Simulation summary

crystal	symmetry	system	method	remark	result	experimental value
Fe2PtPd	P4/mmm	+2.4% biaxial strain in the (001) plane, other dimensions held	r²SCAN	-	frequency of the lowest Γ-point optical mode (negative values denote imaginary frequencies) 96.96 cm-1	-
TiIr₂Au	No. 123	-	PBEsol	-	stiffness matrix element C13 213.8 GPa; stiffness matrix element C33 405.3 GPa; stiffness matrix element C44 173.3 GPa; Drude plasma energy ħω_p averaged over directions 4.532 eV; in-plane Drude plasma frequency 4.708 eV; bare c-axis plasma frequency ωp,c 4.156 eV	-
LuIrSi₃	No. 107	-	r²SCAN	-	frequency of the lowest Γ-point optical mode (negative values denote imaginary frequencies) 79.77 cm-1	-
Sn₂OH₂	No. 12	same cell size and shape as Sn₂OF₂	r2SCAN+rVV10	-	calculated minimum vertical band gap 0.525 eV	-
SbNS₂Cl₆	No. 71	0.5 GPa	PBEsol+D3	-	frequency of the lowest Γ-point optical mode (negative values denote imaginary frequencies) -25.11 cm-1	-
Hg2Be4S3Se3	P3m1	-	SevenNet-0 (machine-learned potential)	-	B0 60 GPa	-
ordered Sr₀.₅Ca₀.₅LaPt₄	No. 12	-	r²SCAN	-	ρ_calc 11.93 g cm⁻³; average nearest-neighbor distance 2.765 Å; lattice parameter a 8.821 Å; cell length b 8.185 Å; c-axis lattice parameter 8.731 Å; cell angle beta (conventional cell) 119.7 deg	-
Ga₄N₃Sb	No. 156	same cell size and shape as Ga₄N₃As	rSCAN	-	density of electronic states g(E) within roughly 0.2 eV on either side of the Fermi level 0.284 states/eV per atom	-
HfCo₂Al	No. 139	-	PBEsol+DMFT	-	long-time d-shell moment in the paramagnet (maximum over sites) 0.377 μ_B; largest instantaneous d-shell moment m_inst 1.423 μ_B; quasiparticle mass enhancement 1/Z 1.732	-
Cu₃SbS₄	No. 215	-	PBEsol	-	ΔEf -0.27 eV/atom	Cu3SbS4 (I-42m): formation enthalpy = -248 kJ/mol (powder, 298 K, EMF)
HfVW₂	No. 65	-	MACE-MPA-0 (machine-learned potential)	-	cell volume per atom 16.8 Å^3/atom	-
wurtzite cadmium(II) selenide	-	-	HSE06	without LO-TO splitting	highest phonon wavenumber at q = 0 (without LO–TO splitting) 183 cm-1	-
hafnium diantimonide	No. 129	-	LDA (VWN)	-	calculated band gap 0.00 eV	-
Pt4S7Te	R3m	on the lattice of Mo4S7Te	PBEsol	-	frequency of the lowest Γ-point optical mode (negative values denote imaginary frequencies) 67.75 cm-1	-
ordered InP₀.₈Sb₀.₂	No. 44	-3.6% (100) biaxial strain	r²SCAN	-	lattice parameter a 4.384 Å; cell length b 20.58 Å; c-axis lattice parameter 5.805 Å; ρ_calc 5.196 g cm⁻³; average nearest-neighbor distance 2.533 Å; smallest first-neighbour distance of indium 2.508 Å	-
Cs4GaBr5	I4	-	rev-vdW-DF2	doubtful: it includes the strain energy of another functional's geometry	ΔEf -1.74 eV/atom	-